Simulation summary

Compound	Space group	lab value	Theory	Volume [Å³ per atom]
rock-salt RbBr	Fm-3m	volume 40.65 Å³/atom (diffraction)	MACE-MPA-0 (machine-learned potential)	42.8